{"compound": "Sr2SnO4", "space_group": "P42/ncm", "method": "HSE06", "calculated E_gap [eV]": 4.64, "experiment": "Sr2SnO4 (Cmce): optical gap = 4.6 eV (roughly, at an unstated temperature, by optical absorption)"}
{"compound": "KCuTe", "space_group": "P63/mmc, No. 194", "method": "derived from VASP (r2SCAN) and from the RPA on formation and cohesion (on r2SCAN's orbitals)", "RPA correction to the DFT formation energy [eV atom⁻¹]": -0.039}
{"compound": "Al4CO4", "space_group": "Cmc21", "method": "HSE06", "calculated E_gap [eV]": 5.18}
{"compound": "wurtzite cobalt monoxide", "method": "r2SCAN+U+rVV10", "remark": "not an altermagnet", "spin polarisation of the current along its most favourable direction [%]": 0.00, "largest altermagnetic splitting between spin-up and spin-down bands [eV]": 0.00, "average AM spin splitting [eV]": 0.000}
{"compound": "Mn2O(BO3)", "space_group": "P21/c, No. 14", "method": "r2SCAN+U", "atomic volume [Å^3/atom]": 10.3}
{"compound": "CuGa3As2Se2", "space_group": "P-4m2, No. 115", "method": "r2SCAN+rVV10", "E_form [eV atom⁻¹]": -0.49}
{"compound": "SrCu2Sn2", "space_group": "C2/m", "method": "r2SCAN", "magnetic moment per atom [μB per atom]": 0.00}
{"compound": "KBaPS4", "space_group": "Pnma, No. 62", "method": "diffusion Monte Carlo on cohesion (with LDA's fixed nodes, against r2SCAN)", "DMC correction to E_coh [eV atom⁻¹]": -0.03}
{"compound": "EuTi2Bi2O", "space_group": "P4/mmm", "method": "r2SCAN", "magnetic moment per atom [μB per atom]": 0.00}
{"compound": "NbFeB", "space_group": "P-62m, No. 189", "method": "r2SCAN", "magnetic moment per atom [μB per atom]": 0.12}
{"compound": "In4AsP3", "space_group": "I-42m, No. 121", "method": "AFQMC on the volume (with the RPA's size correction)", "volume from auxiliary-field quantum Monte Carlo [Å^3/atom]": 25.95, "AFQMC volume correction [%]": -1.7, "bulk modulus from auxiliary-field quantum Monte Carlo [GPa]": 77.3}
{"compound": "MnFeB3", "space_group": "Cmcm, No. 63", "method": "r2SCAN", "atomic volume [Å^3/atom]": 8.2}